Benchmark for gamma-LiFeO2

### Lattice constant c
| source | value | notes |
|---|---|---|
| DFT (r2SCAN) | 8.554 Å | calculated |
| experiment | 8.759 Å | α, ordered tetragonal, annealed at 570 C |

### Lattice constant a
| source | value | notes |
|---|---|---|
| DFT (r2SCAN) | 4.076 Å | calculated |
| experiment | 4.049 Å | tetragonal |
| experiment | 4.057 Å | tetragonal α-LiFeO2 structure |
| experiment | 4.047 Å | X-ray powder diffraction |